C66, by material and method

URu2Si2 (I4/mmm)
- calculated, r2SCAN meta-GGA: 137 GPa
- experiment: 140.6 GPa (20 K, resonant ultrasound spectroscopy)
- experiment: 126 GPa (4.2 K, ultrasonic sound velocity)

rhombohedral Bi2Te3
- calculated, r2SCAN meta-GGA: 21.8 GPa
- calculated, DFT (PBE): 20.2 GPa
- calculated, LAK: 20.6 GPa
- calculated, DFT (PBEsol): 27 GPa
- calculated, r2SCAN+D3: 25.6 GPa
- experiment: 23.35 GPa (single crystal, 300 K, sound velocity)

AlB2-type CrB2 (P6/mmm)
- calculated, PBE0: 275 GPa
- calculated, r2SCAN meta-GGA: 263 GPa
- calculated, DFT-LDA: 186 GPa
- calculated, HSE06 hybrid DFT: 271 GPa
- calculated, DFT (PBE): 236 GPa
- experiment: 233.2 GPa (single crystal, 300 K, rectangular parallelepiped resonance)

tetragonal CaWO4
- calculated, DFT (PBEsol): 34.5 GPa
- calculated, r2SCANh: 43.4 GPa
- calculated, r2SCAN meta-GGA: 42 GPa
- calculated, PBE0: 39 GPa
- calculated, HSE06 hybrid DFT: 38.6 GPa
- experiment: 45.1 GPa (at 300 K)

akermanite Ca2MgSi2O7
- calculated, DFT (PBE): 58.7 GPa
- calculated, PBE0: 63.8 GPa
- calculated, DFT-LDA: 62.1 GPa
- calculated, DFT (PBEsol): 59.1 GPa
- calculated, HSE06 hybrid DFT: 63.8 GPa
- experiment: 54 GPa (295 K, piezoelectric resonance)

hcp Ru (P63/mmc)
- calculated, DFT (PBE): 193 GPa
- calculated, DFT-LDA: 221 GPa
- calculated, HSE06 hybrid DFT: 230 GPa
- calculated, r2SCAN meta-GGA: 205 GPa
- calculated, PBE0: 240 GPa
- experiment: 187.4 GPa (hexagonal, single crystal, 298 K)
- experiment: 187.5 GPa (hcp, 300 K)
- experiment: 191.3 GPa (hcp, single crystal, 173 K)

NaAl11O17 (P63/mmc)
- calculated, HSE06 hybrid DFT: 105 GPa
- calculated, PBE+D3: 97.9 GPa
- calculated, LAK: 107 GPa
- calculated, PBE0: 105 GPa
- calculated, optB86b-vdW: 99.1 GPa
- experiment: 108 GPa (beta alumina, single crystal, optical interferometry)

rhombohedral perovskite LaAlO3
- calculated, DFT (PBE): 94.9 GPa
- calculated, r2SCANh: 110 GPa
- calculated, r2SCAN meta-GGA: 110 GPa
- calculated, vdW-DF-cx: 87.3 GPa
- calculated, HSE06 hybrid DFT: 103 GPa
- experiment: 93 GPa (Brillouin scattering and ultrasound)